Simulation summary

crystal, symmetry, case, theory, remark, result, experimental value
Na₂HfBr₆, "C2/m, No. 12", -, GAM, doubtful, mean electron effective mass 1.78 electron masses, -
Ti₃Nb₂Zn, "Cmmm, No. 65", using the Ti₃Mo₂Zn cell parameters, rSCAN, -, density of states within about 0.2 eV of the Fermi level 1.202 states/eV per atom, -
Ba₃HfTiSnO₉, "P3m1, No. 156", -, MACE-MPA-0+D3(BJ) (machine-learned potential), -, formation energy -3.14 eV per atom, -
Ag₂CdVTe₄, "I4̄2m, No. 121", under uniaxial strain of -0.5% in the [001] direction, HSE06, -, volume 32.3 Å³ per atom, -
La₄Ag₃Zn, "P4/mmm, No. 123", -, PBEsol, without LO-TO splitting, highest zone-center phonon frequency 118 cm⁻¹, -
AgBS₂, "I4̄2d, No. 122", -, SevenNet-l3i5 (machine-learned potential), -, lowest optical phonon at the zone centre (negative if imaginary) 41.34 cm⁻¹, -
P, "Amm2, No. 38", biaxially strained by +1% in the (001) plane, rev-vdW-DF2, -, volume 21.1 Å³ per atom, "unstrained P (Cmce): volume = 19.03 Å³/atom (293 K, diffraction)"
HfVN₂, "P6̄, No. 174", -, vdW-DF2, -, formation energy -1.12 eV per atom, -
W₄Mo₃, "R3̄m, No. 166", -, MACE-MPA-0 (machine-learned potential), -, formation energy 0.00 eV per atom, -
NiCuAl, "Imma, No. 74", using the TiCuAl cell parameters, SOGGA, -, density of states within about 0.2 eV of the Fermi level 0.560 states/eV per atom, -
CaMg₅Se₆, "C2/m, No. 12", pressure: 4 GPa, HSE06, -, computed smallest direct gap 3.582 eV, -
ordered Cs₀.₅Rb₀.₅InO₂, "I4̄, No. 82", -, LDA, -, volume 19.2 Å³ per atom, -
ordered Hf₀.₅Zr₀.₅B₂, "Pmmm, No. 47", 1/1 superlattice, r2SCAN, -, electron-phonon coupling constant λ 0.130; electrons' mean free path at 300 K 45.88 nm, -
Li2In2Se3Te, C2, on the lattice of Li2Ga2Se3Te, LDA, -, computed smallest direct gap 1.571 eV, -
Fe₄TiSi₃, "P4/mmm, No. 123", -, r2SCAN, -, lowest optical phonon at the zone centre (negative if imaginary) 214.7 cm⁻¹, -
PtAg₈, "I4/mmm, No. 139", -, MACE-MPA-0 (machine-learned potential), -, shear modulus (Hill average) 30.98 GPa; Young's modulus (Hill average) 83.78 GPa; elastic constant C11 149.6 GPa; elastic constant C12 53.32 GPa; elastic constant C13 81.68 GPa; elastic constant C33 118.5 GPa, -
LaZnPO, R-3m, -3% uniaxial strain along [11-20], MACE-MPA-0 (machine-learned potential), -, lowest optical phonon at the zone centre (negative if imaginary) 73.00 cm⁻¹, -
Mg4HgZnO6, C2/m, -, r2SCAN, -, volume 10.3 Å³ per atom, -
Au₂AgZn, "Fm3̄m, No. 225", pressure: 16 GPa, HISS, without LO-TO splitting, highest zone-center phonon frequency 193 cm⁻¹, -
Sr₂CuO₂Cl, "R3̄m, No. 166", -, PET-MAD-S 1.6+D3(BJ) (machine-learned potential), -, shear modulus (Hill average) 20.54 GPa; Young's modulus (Hill average) 55.03 GPa; elastic constant C11 89.63 GPa; elastic constant C12 46.66 GPa; elastic constant C13 38.33 GPa; elastic constant C33 89.30 GPa, -
RhCu2In, Cmmm, -, vdW-DF-cx, -, density of states within about 0.4 eV of the Fermi level 0.292 states/eV per atom, -
Pb3Zn2S5, C2/m, -, PBEsol, -, volume 24.2 Å³ per atom, -
ordered Cd₀.₂₅Hg₀.₂₅Zn₀.₅Te, "I4̄, No. 82", -, PBEsol, without LO-TO splitting, highest zone-center phonon frequency 182 cm⁻¹, -
ordered Ga₀.₇₅Al₀.₂₅P₀.₂₅Sb₀.₇₅, "Cm, No. 8", -, r2SCAN, -, lattice constant a 13.99 Å; lattice constant b 4.226 Å; lattice constant c 7.314 Å; density 4.933 g/cm³; mean distance to the nearest neighbour 2.512 Å; β of the conventional cell 100.0 °, -
BaPd₂Ge, "R3̄m, No. 166", -, PBEsol, -, resistivity at 300 K 18.9 μΩ cm, -
BaHOCl, P63mc, -, PBEsol, -, formation energy -2.18 eV per atom, BaCl2Ba(OH)2 (phase not stated): formation enthalpy = -1824.4 kJ/mol (298 K)
Rb₃TlCl₄, "I4/mmm, No. 139", biaxially strained by -3% in the (100) plane, rev-vdW-DF2, -, "energy relative to the unstrained cell 11.06 meV/atom; mean in-plane stress, positive in tension -1.836 GPa", -
LaCoNiAs2, I-4m2, -2% uniaxial strain along [001], rMS-RPBEl, doubtful: it relaxed to a cell whose proportions differ from the given one's by over 8%, net magnetic moment 0.34 μB per atom, -
TaVSn2, I4mm, at 1 GPa, r2SCAN, -, lowest optical phonon at the zone centre (negative if imaginary) 68.23 cm⁻¹, -
ordered TiPtSi₀.₇₅Ge₀.₂₅, "P4̄3m, No. 215", -, mBEEF, -, mean electron effective mass 0.55 electron masses, -
PtIrAl₂, "I4̄m2, No. 119", -, SevenNet-l3i5 (machine-learned potential), -, elastic constant C11 262.7 GPa; elastic constant C12 250.3 GPa; elastic constant C13 124.0 GPa; elastic constant C33 236.0 GPa; elastic constant C44 -46.38 GPa, -
Cs2MoF5, P4/mmm, -1.5% biaxial strain in the (001) plane, r2SCAN, not the ground state; without LO-TO splitting, highest zone-center phonon frequency 507 cm⁻¹, -